DFT results

junction between β-Ga2O3 and β-(Al0.625Ga0.375)2O3 on β-Ga2O3(010) by a dielectric-dependent hybrid + spin-orbit coupling → barrier height for electrons going from β-Ga2O3 to β-(Al0.625Ga0.375)2O3 1.27 eV, calculated Eg(β-Ga2O3) 5.04 eV, calculated Eg(β-(Al0.625Ga0.375)2O3) 6.37 eV
BiAlO3 (11-20) covered by FePt (100) by r2SCAN+rVV10 → shortest interfacial contact distance 1.85 Å, interface dipole barrier 0.0437 eV
ferroelectric LiNbO3 (R3c, no. 161) by r²SCAN → V/N 11 Å^3/atom [experiment: volume = 10.62 Å³/atom (293 K, diffraction)]
SrZrN2 (10-14) covered by ScAlN2 (110) [wurtzite (10-10)], coincidence cell 2 by r2SCAN+rVV10 → separation work 1.41 J m⁻², shortest interfacial contact distance 2.14 Å, interface dipole barrier 0.749 eV
Fe8Co2Ga (C2/m, no. 12), (112) facet by r²SCAN → surface energy γ 2.4 J m⁻²
CdP2 (100) covered by ZnO (11-20) by r2SCAN+rVV10 → separation work 0.892 J m⁻², shortest interfacial contact distance 2.33 Å, interface dipole barrier 0.324 eV
AlN (11-20)/RuAl2 (101) heterointerface by r2SCAN+rVV10 with HSE06 band edges → barrier height for holes going from AlN to RuAl2 -2.83 eV, barrier height for electrons going from RuAl2 to AlN 2.22 eV
YOBr/Mo0.25W0.75Se2 bilayer by r2SCAN+rVV10 with HSE06 band edges (remark: this method failed a lab check: barrier for holes) → barrier height for holes going from Mo0.25W0.75Se2 to YOBr 2.70 eV
monolayer WSSe (S side down) on Al(110) by r2SCAN+rVV10 → Wad (unrelaxed) 0.588 J m⁻², equilibrium interlayer distance deq 2.53 Å, WF of the contact 4.07 eV, VL shift on addition of the two-dimensional layer -0.410 eV
hexagonal Si3N4 (0001) covered by Fe3Si (111), coincidence cell 2 by r2SCAN+rVV10 (remark: this method failed a lab check: work of separation) → separation work 3.71 J m⁻²
BeS (110) covered by Al (110) by r2SCAN+rVV10 (remark: this method failed a lab check: work of separation) → separation work 0.503 J m⁻²
AlInN2 (010) [wurtzite (10-10)] covered by ilmenite-type CaSnO3 (0001) by r2SCAN+rVV10 → separation work 1.08 J m⁻², shortest interfacial contact distance 2.31 Å, interface dipole barrier -3.01 eV